Calculated properties

| Formula | Space group | Case | Method | Remark | Result | measured |
|---|---|---|---|---|---|---|
| W2SSeTe2 | P3m1 | at 1 GPa | LDA | - | calculated band gap 0.5 eV | - |
| Fe9Ga2Ge | I4/mmm | - | vdW-DF-cx | - | net magnetic moment 1.5 μB per atom | - |
| Cd2SSe | R3m | +1% isotropic strain within the (0001) plane | PBE+D3 | - | hole mass (harmonic mean over directions) 0.209 m_e; energy relative to the unstrained cell 1.455 meV/atom; mean in-plane stress, positive in tension 0.847 GPa | - |
| InAl3O6 | R-3 | R-3 configuration, 50% heteroatomic pairs | PBE | - | energy relative to the R3 order with 50% unlike pairs 22.97 meV/atom | - |
| LiGaS2 | P3m1 | - | PBEsol | doubtful | calculated smallest direct gap 0.535 eV | LiGaS2 (Pna21): band gap 4.15 eV |
| ilmenite-type CaSnO3 | - | at 3 gigapascals | PBEsol | - | volume 13 Å³ per atom | CaSnO3 (R-3) at ambient pressure: volume 13.29 Å³/atom (diffraction) |
| Ba2ZnBi2 | Ibam | -1.5% isotropic strain within the (010) plane | PBE | doubtful: the gap is so narrow that the bands may be crossed or inverted | calculated smallest direct gap 0.331 eV | - |
| 14H-SiC | - | +3% isotropic strain within the (10-10) plane | PBEsol | - | mean electron effective mass 0.45 electron masses | unstrained SiC (α, P63mc): electron mass 0.6 m_e (averaged effective mass) |
| spinel ZnCr2S4 | - | -1% axial strain in the [001] direction | PET-OMat-S (machine-learned potential) | - | lowest optical phonon at the zone centre (negative if imaginary) 118.2 cm⁻¹ | - |
| lonsdaleite Si | - | +0.5% axial strain in the [1-100] direction | GW (G₀W₀@PBE) | - | calculated band gap 0.9 eV | unstrained Si (4-layer polytype, P63/mmc): band gap 1.2 eV (optical transmission) |
| Cd4SeTe3 | P4/mmm | - | LAK | - | calculated band gap 0.0 eV | - |
| Cu2InGaO4 | P-6m2 | +1.5% uniaxial strain along [0001] | BLYP+D3(BJ) | - | energy relative to the unstrained cell 2.558 meV/atom; uniaxial stress, positive in tension 4.385 GPa | - |